Simulation summary

Calculations on CsFeO2 (Fd-3m) with r²SCAN yield a largest atomic moment of 3.45 μB, a magnetisation of 0.00 T and a lead of parallel spins over the best other order of -555 meV per magnetic atom. Experimentally, CsFeO2 (Pbca) has an ordered moment of 3.9 μB (for Fe, neutron powder diffraction).
With r²SCAN, we obtain for EuCu₂ (Imma) a largest atomic moment of 6.76 μB, a magnetisation of 1.45 T, a size of the spin polarisation at Fermi level of 43 % and a lead of parallel spins over the best other order of 10 meV per magnetic atom.
With r2SCAN+U, we obtain for Mn₂F₇ (P2₁) (remark: the magnetic order is undecided) a largest atomic moment of 3.27 μB, a magnetisation of 0.77 T and a lead of parallel spins over the best other order of 0.0 meV per magnetic atom.
With r2SCAN+U+rVV10, we obtain for K₂FeCl₆ (Fm-3m) a largest atomic moment of 3.77 μB, a magnetisation of 0.21 T, a size of the spin polarisation at Fermi level of 99 % and a lead of parallel spins over the best other order of 13 meV per magnetic atom.
With r2SCAN+U, we obtain for La₂FeVO₆ (P2₁/c) a largest atomic moment of 3.94 μB, a magnetisation of 0.00 T and a lead of parallel spins over the best other order of -109 meV per magnetic atom.
Calculations on Ca7Fe2O10 (R-3m) with r2SCAN+U yield a largest atomic moment of 3.70 μB, a magnetisation of 0.00 T and a lead of parallel spins over the best other order of -121 meV per magnetic atom.
Calculations on perovskite YTiO₃ (Pnma) with r2SCAN+U yield a largest atomic moment of 0.68 μB, a magnetisation of 0.20 T and a lead of parallel spins over the best other order of 2 meV per magnetic atom. Measurements on YTiO3 (Pnma) find an ordered moment of 0.753 μB (for Ti, 2 K, neutron powder diffraction) and a saturation moment per atom of 0.16 μB (orthorhombic GdFeO3-type perovskite, single crystal, magnetometry).
With r²SCAN, we obtain for Na₂MnAlH₆ (Fm-3m) (remark: the magnetic order is undecided) a largest atomic moment of 3.36 μB, a magnetisation of 0.50 T, a size of the spin polarisation at Fermi level of 85 % and a lead of parallel spins over the best other order of 3 meV per magnetic atom.
Calculations on Li2Mn2OSe2 (I4/mmm) with r²SCAN yield a largest atomic moment of 3.95 μB, a magnetisation of 0.00 T and a lead of parallel spins over the best other order of -156.4 meV per magnetic atom.
Calculations on iron thiogallate (FeGa₂S₄) (I-4) with r2SCAN+rVV10 yield a largest atomic moment of 3.29 μB, a magnetisation of 0.00 T and a lead of parallel spins over the best other order of -3 meV per magnetic atom.
With r²SCAN, we obtain for trinickel diborate (Ni₃(BO₃)₂) (Pnnm) a largest atomic moment of 1.66 μB, a magnetisation of 0.00 T and a lead of parallel spins over the best other order of -9 meV per magnetic atom.
With r²SCAN, we obtain for Cs₈Co₂S₅Br₃ (Cm) (remark: the magnetic order is undecided) a largest atomic moment of 2.31 μB, a magnetisation of 0.00 T and a lead of parallel spins over the best other order of -92 meV per magnetic atom.